First-principles data

## La5N4As in C2/m
PET-MAD-S 1.6 (machine-learned potential) results
remark: without LO-TO splitting
top optical phonon: 403 cm⁻¹

## Sc2PbZrO6 in Pmn21, +4.5% uniaxial strain along [100]
GGA-PBE results
volume: 13.1 Å³ per atom

## monoclinic ordered Sn$_{0.25}$Ge$_{0.5}$Si$_{0.25}$O$_2$ in C2/m, #12, -1% isotropic strain within the (001) plane
rigid-ion Morse (force field) results
energy relative to the unstrained cell: 3.033 meV/atom
mean in-plane stress, positive in tension: -5.064 GPa

## rhombohedral ordered Sr$_{0.5}$Ca$_{0.5}$O in R-3m, #166, pressurized to 6 GPa
HSE06@PBE results
calculated smallest direct gap: 5.414 eV

## β-GaSe in P63/mmc
DFT-LDA results
volume: 23.6 Å³ per atom
measured: volume = 24.13 Å³/atom (diffraction)

## trigonal Sr$_3$GeS in P3m1, #156
GGA-PBEsol results
volume: 34.0 Å³ per atom

## tetragonal Nb$_2$SiN in P4/mmm, #123, +0.75% shear, axes [110] and [001]
TPSS results
calculated band gap: 0.00 eV

## InCuH2O2 in P-4m2, at 4 GPa
PBE+D3(BJ) results
volume: 10.3 Å³ per atom

## TlSe-type KInS$_2$, in the TlInS$_2$ lattice
r²SCAN results
remark: without LO-TO splitting
top optical phonon: 340 cm⁻¹

## Sb in Pm-3m
WC results
remark: doubtful
density of states within about 0.2 eV of the Fermi level: 0.480 states/eV per atom

## monoclinic ordered Mg$_{0.5}$Zn$_{0.5}$O in Cm, #8, -2% isotropic strain within the (001) plane
GGA-PBEsol results
volume: 11.6 Å³ per atom

## Pb3SnTi2O9 in Cm
SevenNet-l3i5+D3(BJ) (machine-learned potential) results
volume: 13.1 Å³ per atom

## tetragonal Rb$_6$BiAs in P4/mmm, #123, pressurized to 1.5 GPa
PBE+D3(BJ) results
calculated smallest direct gap: 0.493 eV

## KSrNbSbO6 in F-43m
MACE-MPA-0 (machine-learned potential) results
lowest optical phonon at the zone centre (negative if imaginary): -124.0 cm⁻¹

## monoclinic ordered Sn$_{0.125}$Ge$_{0.125}$Si$_{0.75}$ in Cm, #8
GGA-PBE results
volume: 22.6 Å³ per atom

## rosiaite-type PbSb$_2$O$_6$, +1.6% isotropic strain within the (10-10) plane
GGA-PBEsol results
lowest optical phonon at the zone centre (negative if imaginary): 61.85 cm⁻¹
mean electronic relative permittivity: 4.530
long-wavelength refractive index (mean over directions): 2.128
measured: unstrained PbSb2O6 (P-31m): refractive index = 2.092 (at 589 nm, in the basal plane, immersion in Cargille liquids)

## monoclinic K$_2$SnCl$_6$ in P2$_1$/c, #14
GGA-PBE results
energy of formation: -1.52 eV per atom
measured: K2SnCl6 (Fm-3m): formation enthalpy = -1518 kJ/mol (single crystal, 298 K)

## cubic NbC
GGA-PBE results
volume: 11.3 Å³ per atom
measured: volume = 11.16 Å³/atom (diffraction)

## tetragonal Mn$_3$Zn$_2$Ga in P4/mmm, #123
revPBE results
net moment: 1.42 μB per atom

## orthorhombic ordered Cd$_{0.5}$Zn$_{0.5}$Se$_{0.75}$Te$_{0.25}$ in Pmm2, #25
revPBE results
remark: doubtful
hole mass (harmonic mean over directions): 0.192 m_e

## Ta2O5 in Pmmn, -0.5% biaxial strain in the (010) plane
GGA-PBE results
volume: 14.1 Å³ per atom
measured: unstrained Ta2O5 (Pmmm): volume = 12.73 Å³/atom (diffraction)

## monoclinic ordered Hf$_{0.5}$Zr$_{0.5}$N in C2/m, #12, ε_[100] = +1%, uniaxial
optB88-vdW results
density of states within about 0.4 eV of the Fermi level: 0.317 states/eV per atom

## In3As2Sb in I-4m2
DFT-LDA results
energy of formation: -0.16 eV per atom

## orthorhombic CoSb$_2$ in Pnnm, #58, uniaxial [010] strain of +2%, laterally clamped
GGA-PBEsol results
calculated band gap: 0.00 eV
measured: unstrained CoSb2 (P21/c): band gap = 0.17 eV (thermal gap)